DFT results

Sr3SSe2 (P-3m1, trigonal) by PBEsol => ρ_calc 4.374 g/cm^3, mean NN distance 3.049 Å, lattice parameter a 4.326 Å, cell length c 10.61 Å, mean Sr-site bond distance (CN = 6) 3.060 Å
BaCu2SiSe2Te2 (C2) by r2SCAN+D3(BJ)-ATM => formation energy -0.71 eV per atom
ordered AlP0.5Sb0.5 (R3m, rhombohedral) by r²SCAN => calculated bandgap energy 0.68 eV
β-Lu2Si2O7, at 16 GPa by PBEsol => static relative permittivity 9.8
PtTe2 (P-3m1, trigonal) by vdW-DF-C09 => calculated bandgap energy 0.00 eV [experiment: PtTe2 (layered 1T, P-3m1): band gap 0.5 eV (monolayer, scanning tunneling spectroscopy)]
La2CdCuSi2 (P-6m2, hexagonal) by PBEsol => volume per atom 22.4 Å³ per atom
W3MoS4Te4 (P3m1, trigonal), -3% biaxial strain in the (0001) plane by r2SCAN+D3(BJ) => calculated bandgap energy 0.00 eV
KAgF6 (R-3m, rhombohedral), at 4.5 GPa by HSE06 => calculated bandgap energy 3.28 eV
CaCd2Ga2N4 (Cm, monoclinic) by r²SCAN => volume per atom 13.8 Å³ per atom
Mg2ZnCdHf2O8 (Imm2) by SevenNet-l3i5 (machine-learned potential) => lowest optical-branch frequency at the BZ center (negative for an imaginary mode) 77.07 cm^-1
Fr2NbSeCl5 (I4mm), -3% uniaxial strain along [001] by HSE06 => calculated min. direct gap 2.748 eV
ordered PbS0.8Te0.2 (C2/m, monoclinic) by HSEsol (remark: doubtful) => hole effective mass (harmonic mean over directions) 0.130 m₀
MgHgGe2As3P (P1, triclinic) by MGGAC => hole effective mass (harmonic mean over directions) 0.259 m₀
RhPt3 (Pm-3m, cubic) by PBEsol => lowest optical-branch frequency at the BZ center (negative for an imaginary mode) 132.1 cm^-1
In2TeSeH2 (P-6m2, hexagonal) by LDA => volume per atom 17.0 Å³ per atom
Fe2Co4AlGaC2 (I4/mmm, tetragonal) by PBEsol => bulk modulus B 255 GPa
In4AlAs2NSb2 (Cm, monoclinic) by r²SCAN => average DOS within approximately ±0.4 eV of the Fermi level 0.082 states/eV per atom
Zr3Sc3Ru2Pt4 (I4/mmm, tetragonal) by LDA => formation energy -0.99 eV per atom
ZrMoNbN3 (P3m1, trigonal) by MACE-MPA-0 (machine-learned potential) (remark: without LO-TO splitting) => highest phonon wavenumber at q = 0 (without LO–TO splitting) 492 cm^-1
Sr2YAuO6 (Fm-3m, cubic) by r²SCAN (remark: without LO-TO splitting) => highest phonon wavenumber at q = 0 (without LO–TO splitting) 788 cm^-1
BiCuO4 (Cmmm, orthorhombic), +0.5% biaxial strain in the (001) plane by HISS (remark: doubtful: it relaxed to a cell whose proportions differ from the given one's by over 8%) => calculated bandgap energy 0.00 eV
ZrPdAl (Imma) by optB88-vdW (remark: doubtful: a missing or small moment may come from starting with too little spin, or none) => average DOS within approximately ±0.4 eV of the Fermi level 0.980 states/eV per atom
ZrSe (P4/nmm) by GFN1-xTB (tight binding) (remark: doubtful: it relaxed to a cell whose proportions differ from the given one's by over 8%) => lowest optical-branch frequency at the BZ center (negative for an imaginary mode) -30.54 cm^-1
CdCN2 (R-3m, rhombohedral) by PBEsol (remark: doubtful: two programs disagree under PBEsol) => lattice thermal conductivity perpendicular to the c axis at room temperature 5.512 W m-1 K-1, κ_L along the c axis at room temperature 6.672 W m-1 K-1
Ca2PF (Pmmn) by WC => formation energy -2.34 eV per atom
HfNb2C3 (P-3m1, trigonal) by MACE-MPA-0 (machine-learned potential) => lowest optical-branch frequency at the BZ center (negative for an imaginary mode) 79.52 cm^-1
ordered Sn0.5Ge0.5 (R-3m, rhombohedral), at 0.5 GPa by GFN1-xTB (tight binding) => volume per atom 28.4 Å³ per atom
Be4Zn4S7Se (P3m1) by PBEsol => volume per atom 17.0 Å³ per atom
CaCdRuZn3 (R3m, rhombohedral) by optPBE-vdW (remark: doubtful: the cell and its end members may not have kept one structure) => mixing energy relative to Ca2RuZn3 and Cd2RuZn3 in the R-3m structure -80.73 meV per atom
Al5P2AsN2 (I-4m2, tetragonal) by r²SCAN => calculated min. direct gap 2.130 eV
LiYSSe (R3m, rhombohedral) by G0W0+BSE => lowest direct exciton binding energy 0.458 eV, E_X (lowest bright state) 3.786 eV, BSE refractive index at 589 nm 2.613
Mg3N2 (P63/mmc, hexagonal), +3% biaxial strain in the (0001) plane, other dimensions held by PBEsol+D3(BJ) => calculated min. direct gap 1.164 eV [experiment: unstrained Mg3N2 (anti-bixbyite, Ia-3): band gap 2.8 eV]